Computed values

1. TaCu3 (P4/nmm): a learned potential, on a structure that the potential relaxed and DFT didn't equilibrium volume V0 from ML force field relaxation only (no DFT relaxation) 13.31 Å³ per atom, ΔEf with both energy and relaxation from an ML potential instead of DFT 0.056 eV atom⁻¹, energy relative to competing phases from a machine-learning potential, on a geometry optimized with the potential but not with DFT 56 meV per atom
2. Cu12ZnAl2GeS16 (I-42m): r²SCAN net spin moment 0.00 μB/atom
3. LiTi3S4 (P-3m1): r2SCAN, from the Fermi surface mean plasma frequency 1.98 eV
4. rhombohedral Al4C3 (R-3m): r²SCAN theoretical VBM–CBM gap 1.69 eV [measured: band gap 2.3 eV (single crystal, optical absorption)]
5. Sr4RuSi (P4/nmm), wavelength: 633, thickness: 10: GGA-PBEsol CIE 1976 colour parameter b* 9, metric chroma (C*) 9, integrated solar absorptance A_sol of an optically flat surface 43 %, luminous transmittance in daylight (10 nm film) 52 %, spectral width of the hyperbolic region 0.00 eV, reflectance difference between polarizations at 633 nm 5 points
6. ErMgHg2 (Fm-3m): r²SCAN line resistivity at 8 nm linewidth and 300 K (square cross-section, r2SCAN) 20.5 uOhm cm
7. bismuth pyrotitanate (P32), gap: own, wavelength: 589, thickness: 500: r2SCAN with independent particles and r2SCANh's gap, at long wavelengths long-wavelength refractive index (IPA) 2.44, long-wavelength birefringence in the independent-particle approximation 0.003
8. chromium dioxide (I4/m): r2SCAN+rVV10 max. atomic moment 1.79 Bohr magnetons, saturation magnetization 0.68 T, absolute value of the spin polarization at EF 100 %, ferromagnetic stabilization energy relative to the lowest competing magnetic order 50 meV per magnetic atom [measured: CrO2 (rutile, P42/mnm): saturation magnetisation 0.647 T (293 K)]